Computed values

Within BEEF-vdW, RbNaAl₂Si₂ (space group P4mm, tetragonal) is found to have a heat of formation of -0.05 eV atom⁻¹.

Within r2SCAN, In2AlP2As (space group I-4m2) (-0.8% biaxial strain in the (001) plane) is found to have a V/N of 24.5 Å^3/atom.

V₂B₃ (space group Cmcm, orthorhombic) (+2% biaxial strain parallel to (001)) was studied in r2SCAN+D3(BJ), where its V/N equals 8.4 Å^3/atom. Measurements on unstrained V2B3 (Cmcm) find a volume of 8.41 Å³/atom (diffraction).

BaGa₂Te₄ (space group P4/nbm, tetragonal) was studied in r2SCAN50, where its computed Eg^dir equals 3.285 eV.

Within r2SCAN, Rb2ZnGeTe4 (space group I-42m) is found to have a V/N of 34.7 Å^3/atom.

Within HSE06, Rb2NaP (space group P63/mmc) (-1.5% biaxial strain in the (0001) plane) is found to have a computed VBM–CBM gap of 0.83 eV.

Within PBEsol, KScSeTe (space group R3m, rhombohedral) is found to have a mean high-frequency relative permittivity of 7.996 and a directionally averaged long-wavelength refractive index of 2.828.

Pd₆Cu₂AuZn₃ (space group Cmmm, orthorhombic) was studied in MACE-MPA-0 (machine-learned potential), where its heat of formation equals -0.36 eV atom⁻¹.